First-principles data

At the DFT-PBEsol level, GaBIn₂P₄ (P4̄m2) (1/1 superlattice) (remark: doubtful) shows a conduction-band effective mass of 0.26 m0.
At the DFT (r2SCAN) level, CsKAl₂F₈ (P4̄m2) (2/2 superlattice) shows a heat of formation of -3.53 eV/atom.
At the PBE+D3(BJ) level, an isolated sheet of InGaSe₂ shows a heat of formation of -0.42 eV/atom.
According to DFT-PBEsol, LiAlPI (P63mc) has a heat of formation of -0.17 eV/atom.
According to DFT-PBE, Ta₆BSi₂ (P6̄2m) has a mass per unit volume of 13.65 g/cm3, a mean nearest-neighbor separation of 2.556 angstrom, a unit cell dimension a of 6.938 angstrom, a cell length c of 3.362 angstrom and an average distance from Ta to its 2 nearest neighbors of 2.551 angstrom.
According to DFT-PBE, Sc2NbVSi4 (Pm) (2 + 2 superlattice) has a heat of formation of -0.66 eV/atom.
At the DFT (LDA) level, BaSrTiRuO₆ (P4/mmm) (2/2 superlattice) (remark: doubtful: it includes the strain energy of another functional's geometry) shows a heat of formation of -2.99 eV/atom.
At the rev-vdW-DF2 level, TiMo₂RuCN (Pmm2) (2/2 superlattice) shows an average DOS within approximately ±0.4 eV of the Fermi level of 0.565 states/eV per atom.
At the DFT-PBE level, NiIr (Pmmn) (2 + 2 superlattice) shows a mass per unit volume of 16.23 g/cm3, a mean nearest-neighbor separation of 2.528 angstrom, a unit cell dimension a of 2.687 angstrom, a b lattice parameter of 3.713 angstrom, a cell length c of 5.144 angstrom and an average distance from Ir to its 12 nearest neighbors of 2.636 angstrom.
According to DFT (LDA), an isolated sheet of PbI₂ has an ionization potential of 6.38 eV.
At the PET-MAD-S 1.6+D3(BJ) (machine-learned potential) level, NaBiTeSe (P3m1) (4/4 superlattice) shows a heat of formation of -0.55 eV/atom.
At the PET-MAD-S 1.6 (machine-learned potential) level, Pt (P6₃/mmc) shows an average volume per atom of 15.5 Å³/atom. In the lab, Pt (Fm-3m) shows a volume of 15.09 Å³/atom (diffraction).
At the PBE+D3(BJ) level, CdAlGaS₄ (I4̄) (1/1 superlattice) shows a computed energy gap of 2.33 eV.
According to LDA (VWN), LiSc (P4/nmm) (4/4 superlattice) has a computed energy gap of 0.00 eV.
At the PBE+D3(BJ) level, 3R-MoSSe shows a computed energy gap of 0.69 eV. Measurements on MoSSe (P3m1) find an optical gap of 1.78 eV (film, 1 layer, 0 K, photoluminescence of the neutral exciton).
At the rigid-ion Morse (force field) level, BaSrTi₂O₆ (P4/mmm) (2/2 superlattice) shows an average volume per atom of 12.5 Å³/atom.
At the DFT-PBEsol level, AlGaP₂ (P4̄m2) (4/4 superlattice) shows a hole effective mass m_h* harmonically averaged over directions of 0.308 m0.
According to DFT-PBE, WSiC₂ (P6₃mc) has a heat of formation of 0.30 eV/atom.
According to rev-vdW-DF2, W4SeTe7 (Pm) (remark: doubtful) has a hole effective mass m_h* harmonically averaged over directions of 1.452 m0.
At the DFT-PBEsol level, SnPbCSi (Pmm2) (3/3 superlattice) shows a heat of formation of 0.89 eV/atom.
At the rev-vdW-DF2 level, WZ AlAs shows an average volume per atom of 23.5 Å³/atom. Experimentally, AlAs (F-43m) has a volume of 22.67 Å³/atom (diffraction).
At the DFT-PBEsol level, Sc₂ZrAs₂S₂ (Pmmm) shows a unit cell dimension a of 5.171 angstrom, a b lattice parameter of 5.275 angstrom, a cell length c of 5.305 angstrom, a mass per unit volume of 4.534 g/cm3, a mean nearest-neighbor separation of 2.593 angstrom and an average distance from S to its 4 nearest neighbors of 2.615 angstrom.
At the DFT-PBEsol level, Ti₂WMoSi₄ (Pmm2) shows a heat of formation of -0.42 eV/atom.
At the WC level, Mg2RbAgF6 (P4/mmm) (2 + 2 superlattice) (remark: doubtful) shows a hole effective mass m_h* harmonically averaged over directions of 3.252 m0.